Calculated properties

Calculations on CsCl-type AgCd (under uniaxial strain of -2.4% in the [111] direction) with r2SCAN (remark: doubtful) yield an energy difference ΔE with respect to the unstrained lattice of 4.249 meV/atom. Calculations on ordered InP0.75Sb0.25 (space group P-43m, No. 215) with GFN1-xTB (tight binding) yield a bulk elastic modulus of 62 GPa. Calculations on L12 LuPt3 (space group Pm-3m) with PET-OMAD-S (machine-learned potential) yield a VRH shear modulus G of 84.58 GPa, a Young's modulus (Voigt–Reuss–Hill average) of 221.0 GPa, an elastic stiffness c11 of 263.5 GPa, an elastic stiffness c12 of 153.9 GPa, an elastic stiffness c44 of 113.2 GPa and a VRH Poisson's ratio of 0.307. Calculations on MoP (space group P-6m2, No. 187) with r2SCAN (remark: without LO-TO splitting) yield a highest phonon wavenumber at q = 0 (without LO–TO splitting) of 410 cm^-1. Experiment gives it a highest zone-centre phonon of 409 cm⁻¹ (single crystal, Raman at room temperature). With PBE, we obtain for ordered Sc0.5In0.5N (space group P3m1, No. 156) ((0001) in-plane biaxial strain of -3%) a volume of 14.8 Å³ per atom. Calculations on L11 PtCu (space group R-3m, No. 166) with PBE yield a ρ_0 × λ (∥ c) of 14.85 10⁻¹⁶ Ω m². Calculations on ThCr2Si2-type SrCo2Si2 with PBEsol yield a bulk elastic modulus of 89 GPa. Calculations on rock-salt TiN (space group Fm-3m) with PBEsol (remark: without LO-TO splitting) yield a highest phonon wavenumber at q = 0 (without LO–TO splitting) of 536 cm^-1.